{"compound": "Ca10(PO4)6S", "space_group": "P-3, No. 147", "method": "r2SCAN", "electric field gradient Vzz at P [×10²¹ V/m²]": -0.64, "electric field gradient asymmetry η at the phosphorus nucleus": 0.88, "electric field gradient Vzz at S [×10²¹ V/m²]": 4.90, "electric field gradient asymmetry η at the sulfur nucleus": 0.00, "magnitude of the S quadrupole coupling constant [MHz]": 8.23, "S NQR frequency ν_NQR (highest line) [MHz]": 4.11}
{"compound": "MgS2", "space_group": "Pa-3", "method": "r2SCAN", "electric field gradient Vzz at Mg [×10²¹ V/m²]": 0.192, "electric field gradient asymmetry η at the magnesium nucleus": 0.00, "magnitude of the Mg quadrupole coupling constant [MHz]": 0.922, "Mg NQR frequency ν_NQR (highest line) [MHz]": 0.277, "electric field gradient Vzz at S [×10²¹ V/m²]": 26.2, "electric field gradient asymmetry η at the sulfur nucleus": 0.00}
{"compound": "Mg2Cd3TeS4", "space_group": "I-4m2, No. 119", "method": "r2SCAN+rVV10", "B0 [GPa]": 57}
{"compound": "Ag2S", "space_group": "P4/nmm", "method": "r2SCAN+rVV10", "average QTAIM atomic volume of Ag [Å³]": 21.1, "average QTAIM atomic volume of S [Å³]": 22.4}
{"compound": "FeAlIrO6", "space_group": "P-31c, No. 163", "method": "r2SCAN+U", "number of electrons in occupied 2p states per O atom": 5.0, "normalized first moment of the occupied O 2p projected density of states about EF [eV]": -3.62}
{"compound": "BaSc2Sn2O", "space_group": "P4/mmm, No. 123", "method": "r2SCAN", "first-neighbor distance r(Sc–O) [Å]": 2.29, "dNN(Sn–Sn) [Å]": 2.93, "first-neighbor distance r(Ba–O) [Å]": 3.37}
{"compound": "Cs2NaBiBr6", "space_group": "P21/c", "method": "r2SCAN+rVV10 shifted to the HSE06 gap", "threshold energy for direct absorption of 1 per micrometer [eV]": 4.15, "calculated optical absorption onset relative to Eg [eV]": 0.19, "threshold energy for direct absorption of 10 per micrometer [eV]": 4.26, "direct-transition absorption coefficient α(589 nm) [per μm]": 0.00, "maximum theoretical PV efficiency for a 0.5-micrometer-thick absorber (direct absorption only) [%]": 0.0}
{"compound": "LaIn3Te4", "space_group": "R-3m, No. 166", "method": "r2SCAN+rVV10", "average QTAIM atomic volume of La [Å³]": 23.8, "average QTAIM atomic volume of In [Å³]": 25.5, "average QTAIM atomic volume of Te [Å³]": 40.9}
{"compound": "CsVO2(SeO3)", "space_group": "P21, No. 4", "method": "r2SCAN", "Pugh ratio (K/G)": 2.28, "compressional wave velocity [km s⁻¹]": 3.40, "shear sound velocity [km s⁻¹]": 1.79, "mean sound velocity vm [km s⁻¹]": 2.00, "Debye characteristic temperature [K]": 225, "minimal lattice thermal conductivity (k_min) [W/mK]": 0.55}
{"compound": "ScHfWO6", "space_group": "P42nm", "method": "r2SCAN+U", "ΔE to next VB (same spin) [eV]": 0.00}
{"compound": "LiIn(IO3)4", "space_group": "P-1, No. 2", "method": "HSE06", "calculated energy gap [eV]": 4.67, "measured": "band gap 4.27 eV (optical diffuse reflectance)"}
{"compound": "CsK3S2", "space_group": "P-4m2", "method": "r2SCAN+rVV10", "number of electrons in occupied 5p states per Cs atom": 5.9, "centre of gravity of the occupied Cs 5p states with respect to the top of the valence band [eV]": -8.04, "number of electrons in occupied 3p states per K atom": 6.0, "centre of gravity of the occupied K 3p states with respect to the top of the valence band [eV]": -13.52, "number of electrons in occupied 3p states per S atom": 5.4, "centre of gravity of the occupied S 3p states with respect to the top of the valence band [eV]": -0.48}